DFT results

DyNi9In2 (P4/mbm) / PBE / lattice constant a 8.218 Å / lattice constant c 4.831 Å; vs experimental value: a = 8.2, c = 4.815 Å (YNi9In2 type)
SnGe2 (#12) / PBE+D3 / volume 28 Å³/atom
TaP (#109), -4.5% uniaxial strain along [100] / PET-OMAD-S (machine-learned potential) (remark: without LO-TO splitting) / highest zone-center phonon frequency 402 cm-1; vs experimental value: unstrained TaP (I41md): highest zone-centre phonon 411 cm⁻¹ (single crystal, Raman at room temperature)
WAs (#109) / PW91 / density of states within about 0.2 eV of the Fermi level 0.642 states/eV per atom / mean Fermi velocity 4.012 10⁵ m/s
1T-HfSe2 (#164), +3% biaxial strain in the (0001) plane, other dimensions held / PET-OMat-S+D3(BJ) (machine-learned potential) / energy relative to the unstrained cell 19.24 meV/atom / mean in-plane stress, positive in tension 3.968 GPa
MoSe2, nanosheet, +1.5% biaxial strain in its plane / r²SCAN / computed band gap 1.4 eV
ZnSiS3 (#9), -1.5% uniaxial strain along [001] / PBEsol / volume 20 Å³/atom
Na2GeO3 (#36) / PBEsol / lattice constant a 10.89 Å / lattice constant b 6.268 Å / lattice constant c 4.917 Å / density 3.297 g/cm³ / mean distance to the nearest neighbour 1.934 Å / shortest distance from O to its first shell of neighbours 1.729 Å; vs experimental value: a = 10.845, b = 6.224, c = 4.918 Å (diffraction, on the paper's own axes), density 3.31 g/cm³ (orthorhombic)
Cu3Rh (#67), at 4 GPa / PBE / density of states within about 0.2 eV of the Fermi level 0.725 states/eV per atom
PtZrGe (#216) / LDA / mean electronic relative permittivity 18.16 / long-wavelength refractive index (mean over directions) 4.262 / birefringence (extraordinary less ordinary index) 0.000
SnGeSe2 (#6) / PBEsol / density 5.895 g/cm³ / mean distance to the nearest neighbour 2.723 Å / lattice constant a 4.177 Å / lattice constant b 4.036 Å / lattice constant c 5.836 Å / β of the conventional cell 90.48 °
InAgSeS (#24), -1% biaxial strain in the (010) plane / HSE06@PBE / computed band gap 1.1 eV
Bi2Te2Se, nanosheet, -2% biaxial strain in its plane / r²SCAN+D3(BJ) / computed band gap 1.3 eV
Ga8Se7S (#6) / r²SCAN+D3(BJ) / mean electron effective mass 0.21 m_e
GeSiO4 (#216) / PBE+SOC (remark: doubtful) / hole mass (harmonic mean over directions) 1.680 m_e
ZnMgSi2N4 (#4), +1.6% uniaxial strain along [100], other dimensions held / PET-OMAD-S+D3(BJ) (machine-learned potential) / energy relative to the unstrained cell 2.784 meV/atom / uniaxial stress, positive in tension 5.350 GPa
In2CdSe4 (#121), at 3 GPa / PBE / change in volume -8.742 %
ZrTiO4 (#166), at 10 GPa / LDA / mean electron effective mass 1.46 m_e
GeSb2Te4 (#119) / PBEsol / volume 31 Å³/atom
Al2CoRh (#123), +0.75% uniaxial strain along [100] / PBEsol / density of states within about 0.2 eV of the Fermi level 0.387 states/eV per atom / mean Fermi velocity 3.708 10⁵ m/s
Sn2Pb5S5Se2 (#160) / LDA / volume 25 Å³/atom
Ga2Ag2SSe3 (#156) / r²SCAN+D4 / computed band gap 0.0 eV
AlFeBi2O6 (#148) / PBE (remark: doubtful) / hole mass (harmonic mean over directions) 4.445 m_e
Hf2ZrTiO8 (P2/m), +0.5% uniaxial strain along [001] / WC / mean electron effective mass 1.45 m_e